{"formula": "RbYS2", "sg": "P63/mmc", "case": "+1.5% biaxial strain in the (10-10) plane", "xc": "r2SCAN50+SOC", "calculated minimum vertical band gap [eV]": 6.627, "E_strained − E_unstrained [meV/atom]": 3.687, "mean biaxial stress (tension positive) [GPa]": 1.425}
{"formula": "MgZn2Se2Te", "sg": "P3m1", "xc": "rMS-RPBEl", "calculated minimum vertical band gap [eV]": 0.859}
{"formula": "Pb3Sn2Se4Te", "sg": "R3m", "xc": "HSE06", "remark": "doubtful: the cell's symmetry or starting geometry may have kept it from a lower structure", "calculated minimum vertical band gap [eV]": 0.480}
{"formula": "ordered YSc0.5In0.5N2", "sg": "Cmmm", "case": "at 7.5 GPa", "xc": "v2-sregTM", "calculated minimum vertical band gap [eV]": 0.947}
{"formula": "OsRuP4", "sg": "P2/m", "case": "on the lattice of OsRuAs4", "xc": "GLLB-SC", "calculated minimum vertical band gap [eV]": 1.336}
{"formula": "ordered Zn0.4Cd0.6Te", "sg": "I-4m2", "measured": "Zn0.4Cd0.6Te (alloy, F-43m): band gap = 1.84 eV (film, 4.5 K, exciton photoluminescence plus binding energy)", "xc": "HSE06", "calculated minimum vertical band gap [eV]": 1.710}
{"formula": "MgGaAlSeS2Te", "sg": "P1", "xc": "HSE12", "calculated minimum vertical band gap [eV]": 3.337}
{"formula": "sodium metagallate (NaGaO2)", "sg": "R-3m", "case": "+3% biaxial strain in the (0001) plane", "xc": "DD-RSH-CAM", "calculated minimum vertical band gap [eV]": 6.537}
{"formula": "Pb2H2O2ClBr", "sg": "P3m1", "xc": "SCAN0", "calculated minimum vertical band gap [eV]": 5.140}
{"formula": "YBiO2I2", "sg": "P4mm", "case": "+1% biaxial strain in the (001) plane", "xc": "DD-PBE0", "calculated minimum vertical band gap [eV]": 3.235}
{"formula": "AsF4", "sg": "P1", "case": "at 3 GPa", "xc": "GW (G0W0 from r2SCAN)", "calculated minimum vertical band gap [eV]": 8.582}
{"formula": "ZnGa2GeN4", "sg": "I-42m", "measured": "ZnGa2GeN4 (alloy, P63mc): band gap = 3.02 eV", "xc": "HSE06", "calculated minimum vertical band gap [eV]": 2.993}